Al$_{2}$YInN$_{4}$ (space group P3m1), (11-20) surface plane, 8.5-Å-thick slab
functional: r2SCAN
ionization potential: 4.50 eV

HfS2, sheet
functional: RPBE
ionization potential: 6.36 eV

ZnTe, (110) surface plane, 12.9-Å-thick slab
functional: HSE06
ionization potential: 5.65 eV
experimental value: ionisation energy 5.75 eV ((110) face)

brookite TiO2 (space group Pbca), (010) surface, 4.6 Å film
functional: PBE
ionization potential: 8.07 eV
experimental value: TiO2 (phase not stated): ionisation energy 7.3 eV

cubic CdF$_{2}$, (110) surface plane, 21.0-Å-thick slab
functional: PBE0@PBE
ionization potential: 9.44 eV
experimental value: CdF2 (Fm-3m): ionisation energy 11.7 eV (photoemission threshold, Ar-sputtered and annealed surface, UPS)

Ge, (001) surface plane, 13.0 Å layer with hydrogen surface passivation
functional: LDA
ionization potential: 4.79 eV

TiZrSr$_{2}$O$_{6}$ (space group I4/m), (100) surface plane, 8.4-Å-thick slab
functional: PBEsol
ionization potential: 6.10 eV

2H-WTe$_{2}$, 2D slab, 3-layer
functional: rev-vdW-DF2
ionization potential: 4.81 eV

LaSi2NbO8 (space group I-4m2), (100) surface, 10.4 Å film
functional: PBE
ionization potential: 6.90 eV

Hf4Te7S, sheet
functional: r2SCAN
ionization potential: 4.92 eV

Sn2GeSe6 (space group P-31m), sheet, 1 layer
functional: PBE+D3(BJ)
ionization potential: 5.82 eV

SnGeBi$_{4}$Te$_{8}$ (space group C2/m), 2D slab, 2-layer
functional: HSE06
ionization potential: 5.25 eV

BaTe, film, in (110) orientation,, thickness ≈ 10 Å, Ca substituted for the outermost Ba
functional: PBEsol
ionization potential: 4.65 eV

ordered MoS$_{1.5}$Te$_{0.5}$ (space group Cm), 2D slab, 1-layer-thick film
functional: LDA
remark: doubtful
ionization potential: 6.22 eV

Bi2Te3 (space group R-3m), sheet, 3 layers
functional: r2SCAN
ionization potential: 5.01 eV
experimental value: Bi2Te3 (R-3m): ionisation energy 5.3 eV (photoemission threshold)

Ge$_{4}$H, 2D slab, H → F in the outermost H layer
functional: PBEsol
ionization potential: 6.79 eV